Simulation summary

PBE gives glaserite-type K$_{1.5}$Na$_{0.5}$CrO$_{4}$ an atomic volume of 17 Å³ per atom. Measurements on it find a volume of 15.96 Å³/atom (diffraction). r²SCAN+rVV10 gives CdCN$_{2}$ (cadmium cyanamide) (No. 166) an atomic volume of 13 Å³ per atom. Measurements on it find a volume of 13.10 Å³/atom (diffraction). the learned potential PET-MAD, at its own relaxed structure and not DFT's gives CaAuC3N3 (P-1) an equilibrium volume predicted by a machine-learned interatomic potential of 19.08 Å³ per atom, a MLIP formation energy (MLIP-relaxed structures) of -0.164 eV per atom and a ΔE$_{MLIP}$ vs. competing phases (all phases MLIP-relaxed) of 350 meV atom⁻¹. r2SCAN predicts that YCu3Ni4O12 (Im-3) has a net spin moment of 0.2 μ_B/atom.